Calculated properties

YNiBO4 [P-3m1] / r2SCAN+U / cell volume per atom: 9.9 Å3/atom
rhombohedral ordered Cs0.5Na0.5Au [No. 166] / r2SCAN+rVV10 / cell volume per atom: 31.9 Å3/atom
monoclinic Al7Fe2Si2 [No. 14] / r²SCAN / cell volume per atom: 14.2 Å3/atom
monoclinic BiAl2Sb [No. 3] / r2SCAN+rVV10 / cell volume per atom: 27.6 Å3/atom
monoclinic MoBa3S6 [No. 14] / r²SCAN / cell volume per atom: 29.2 Å3/atom
CoGaTaS5 [P-1] / r2SCAN+rVV10 / cell volume per atom: 19.2 Å3/atom
Li5AgHg3Sb4 [P-43m] / r2SCAN+rVV10 / cell volume per atom: 21.8 Å3/atom
triclinic ReGaI6 [No. 2] / r2SCAN+rVV10 / cell volume per atom: 41.5 Å3/atom
triclinic MgSc5Si [No. 2] / r²SCAN / cell volume per atom: 22.7 Å3/atom
rhombohedral Cu3Y2As4 [No. 166] / r2SCAN+rVV10 / cell volume per atom: 19.7 Å3/atom
tetragonal GaLi5S4 [No. 111] / r2SCANh / cell volume per atom: 17.1 Å3/atom
orthorhombic Fe2Mg2Se5 [No. 29] / r2SCAN+rVV10 / cell volume per atom: 19.2 Å3/atom
triclinic MoSe4 [No. 1] / r2SCAN+rVV10 / cell volume per atom: 25.6 Å3/atom
monoclinic Mg2Cu2O3 [No. 6] / r²SCAN / cell volume per atom: 10.0 Å3/atom
Li2AcV2O6 [I4/mmm] / r²SCAN / cell volume per atom: 12.1 Å3/atom
orthorhombic NbHfSi2 [No. 59] / r²SCAN / cell volume per atom: 16.1 Å3/atom
corundum-type In2S3 / r²SCAN / cell volume per atom: 22.3 Å3/atom; vs experiment: volume 21.83 Å³/atom (diffraction)
monoclinic Zn2OSe [No. 4] / r2SCAN+rVV10 / cell volume per atom: 16.9 Å3/atom
B4 MgO / r2SCAN+rVV10 / cell volume per atom: 11.7 Å3/atom; vs experiment: MgO (Fm-3m): volume 9.34 Å³/atom (296 K, diffraction)
orthorhombic Ag6TiLa [No. 25] / r²SCAN / cell volume per atom: 19.9 Å3/atom
hexagonal Al3Be6MgCa2P9 [No. 173] / r²SCAN / cell volume per atom: 17.1 Å3/atom
YNiZn4 [Cccm] / r²SCAN / cell volume per atom: 15.8 Å3/atom
MnCo3 [P4/mmm] / r²SCAN / cell volume per atom: 11.5 Å3/atom
tetragonal Al2Mn5Si3 [No. 99] / r²SCAN / cell volume per atom: 13.4 Å3/atom
trigonal CoCr2VAs3 [No. 164] / r2SCAN+rVV10 / cell volume per atom: 15.1 Å3/atom
triclinic SiSeF8 [No. 2] / r2SCAN+rVV10 / cell volume per atom: 13.3 Å3/atom
trigonal Zn5Fe7Ti6 [No. 164], no spin / r²SCAN / cell volume per atom: 13.0 Å3/atom
triclinic Fe3Ag2CsF12 [No. 1] / r²SCAN / cell volume per atom: 16.2 Å3/atom
triclinic BiY2SrSe6 [No. 1] / r²SCAN / cell volume per atom: 30.7 Å3/atom
tetragonal GaRuMn [No. 119] / r²SCAN / cell volume per atom: 16.4 Å3/atom
tetragonal BeZnSi2N4 [No. 82] / r²SCAN / cell volume per atom: 9.3 Å3/atom
9R-BaRuO3 [R-3m] / r²SCAN / cell volume per atom: 13.8 Å3/atom; vs experiment: volume 13.78 Å³/atom (diffraction)